Simulation summary

Sn5S2SeTe2 in R-3m; DFT-PBEsol; mean atomic volume: 27.0 Å³ per atom
Pt₇Al in Fm-3m, cubic, uniaxial strain ε = +2% along [111]; DFT-HSE06; calculated VBM–CBM gap: 0.00 eV
CsTaCl₃ in P6₃/mmc, hexagonal; SCAN (remark: doubtful: it includes the strain energy of another functional's geometry); E_f: -1.43 eV atom⁻¹
Nb₂Cr₄Mo₃ in P-3m1, trigonal; SevenNet-0 (machine-learned potential); mean atomic volume: 14.5 Å³ per atom
MgMn₄S₄Te in I-4m2, tetragonal; MACE-MPA-0 (machine-learned potential); bulk modulus: 43 GPa
C4H2N2Se4 in P21/c, at 4.5 GPa; rVV10; mean atomic volume: 13.8 Å³ per atom
BaAgPSe₄ in I-4, tetragonal, lattice fixed to that of BaAgPS₄; DFT-r2SCAN (remark: doubtful: it relaxed to a cell whose proportions differ from the given one's by over 8%); strong-absorption edge at α = 10 × 10⁴ cm⁻¹: 2.315 eV; reflectance at 589 nm: 24.30 %; refractive index at a wavelength of 589 nm: 2.872; k (589 nm): 0.427; refractive index at a wavelength of 193 nm: 1.956; k (193 nm): 1.391
C2P2O6Te2 in C2/c, at 6 GPa; r2SCAN+D3(BJ); mean atomic volume: 11.8 Å³ per atom
Ba₂Mg₂Sb₃ in C2/m, monoclinic, uniaxial strain ε = +1% along [001]; DFT-HSE06; mean atomic volume: 34.5 Å³ per atom
NiAuIn₄ in P4/mmm, tetragonal; DFT-HSE06 (remark: doubtful: it includes the strain energy of another functional's geometry); E_f: -0.24 eV atom⁻¹
FeSbSe in P2₁/c, monoclinic; DFT-PBEsol; electron effective mass: 0.76 m₀
Co7Pt in Fm-3m; rMGGAC; density of states within about 0.2 eV of the Fermi energy: 0.732 states/eV per atom; spin polarization near the Fermi level: -63.92 %; max. atomic spin moment ms: 2.014 μ_B
wurtzite-stannite Ag₂HgSnSe₄; DFT-PBEsol; mean atomic volume: 27.4 Å³ per atom [experiment: volume 27.13 Å³/atom (diffraction)]
Y₂S₂Se in R-3m, rhombohedral; CAM-B3LYP; calculated VBM–CBM gap: 6.02 eV
NbTa₈ in I4/mmm, tetragonal; DFT-r2SCAN; density of states within about 0.2 eV of the Fermi energy: 1.331 states/eV per atom
C₂H₃AuClN in P2₁/m, monoclinic, at p = 0.5 GPa; TPSS; orientationally averaged effective hole mass (harmonic average): 2.540 m₀
Ta₂MoWSi₂C₆ in Cm, monoclinic; DFT-HSE06; calculated VBM–CBM gap: 0.00 eV
C₆H₈As₂ in P2₁/c, monoclinic; rVV10; electron effective mass: 0.46 m₀
VIr₄Si₅ in P3m1, trigonal; DFT-PBEsol; mean atomic volume: 15.3 Å³ per atom
CoCu5 in C2/m, on the lattice of CoNi5; MS2; density of states within about 0.2 eV of the Fermi energy: 0.352 states/eV per atom; spin polarization near the Fermi level: -15.52 %; max. atomic spin moment ms: 1.656 μ_B
lutetium niobate in I4₁/amd, tetragonal; N12; strong-absorption edge at α = 10 × 10⁴ cm⁻¹: 5.001 eV; reflectance at 589 nm: 13.57 %; refractive index at a wavelength of 589 nm: 2.166; k (589 nm): 0.000; refractive index at a wavelength of 193 nm: 2.540; k (193 nm): 1.178
Hf₃ZrBi₂As₂ in P3m1, trigonal; optB88-vdW; density of states within about 0.2 eV of the Fermi energy: 0.286 states/eV per atom
Sc₃SnN₂ in P6₃/mmc, hexagonal, at p = 6 GPa; MS0 (remark: doubtful); k (589 nm): 2.974
LuCrRh₆ in P4/mmm, tetragonal; DFT-PBEsol; bulk modulus: 235 GPa